Simulation summary

At the DFT (PBE) level, PdAu [R-3m] (-1.5% biaxial strain in the (10-10) plane, other dimensions held) shows an electronic DOS in a window of about ±0.2 eV centered on the Fermi energy of 0.628 states/eV per atom, a ⟨v$_{F}$⟩ of 5.250 10⁵ m/s, a strain energy of 7.674 meV/atom and an average in-plane stress (tensile positive) of -5.093 GPa. According to HSEsol, a nanosheet of WSe$_{2}$ has an EA of 3.32 eV. Experimentally, Nb2MgO6 (Pbcn) has an optical gap of 4.2 eV (single crystal, 15 K, optical absorption edge). According to HSE06@PBE, columbite-type Nb$_{2}$MgO$_{6}$ has a calculated minimum direct band gap of 5.642 eV. As measured, K2SiF6 (Fm-3m) has a refractive index of 1.34 (hieratite, at 589 nm). At the r2SCAN meta-GGA level, cubic K$_{2}$SiF$_{6}$ shows a lowest zone-center optical phonon frequency (negative if imaginary) of 68.86 cm^-1, a ⟨ε$_{∞}$⟩ of 1.863, a directionally averaged long-wavelength refractive index of 1.365 and an optical birefringence (extraordinary minus ordinary) of 0.000.